Calculated properties

crystal & symmetry & case & experiment & functional & remark & calculated smallest direct gap [eV] \\
\hline
MgZn3O4 & Cm & +1% uniaxial strain along [001] & MgZn3O4 (alloy, P63mc): band gap 3.83 eV (film, optical absorption) & HSE06@PBE & - & 3.106 \\
SnGeO$_{4}$ & Pmn2$_{1}$, No. 31 & - & - & PBE0@PBE & - & 3.514 \\
scheelite-type BaWO4 & I41/a & - & - & DFT (PBE) & - & 4.742 \\
Mo2SSeTe2 & P3m1 & -1% biaxial strain in the (0001) plane & - & DFT (LDA) & - & 0.572 \\
KLaTi2O6 & Amm2 & - & - & rVV10+U & - & 2.587 \\
LuInGa2O6 & P-3m1 & -2% biaxial strain in the (0001) plane & - & MS2 & - & 1.879 \\
KH2PO3S & Cm & - & - & PBE0@PBE & - & 6.833 \\
In2Ga2SSe3 & P3m1 & +1.5% uniaxial strain along [1-100], other dimensions held & - & PBE+D4 & - & 0.303 \\
cubic strontium titanium oxide & - & under uniaxial strain of -0.8% in the [110] direction & unstrained SrTiO3 (cubic perovskite, Pm-3m): smallest direct gap 3.75 eV & GW (G0W0@PBE) & - & 3.635 \\
Ti$_{2}$Se$_{3}$S$_{3}$ & - & two-dimensional crystal & - & DFT (PBE) & doubtful: the gap is so narrow that the bands may be crossed or inverted & 0.157 \\
sphalerite zinc telluride & - & +1.6% uniaxial deformation along [001], cell otherwise fixed & unstrained ZnTe (F-43m): band gap 2.26 eV (bulk) & GLLB-SC & - & 1.637 \\
Ga$_{3}$AlSbPAs$_{2}$ & Pm, No. 6 & +1.5% biaxial strain in (001), no Poisson relaxation & - & PBE0@PBE & doubtful: the step to a band edge, which was taken from another method's bands, may not hold here & 1.784 \\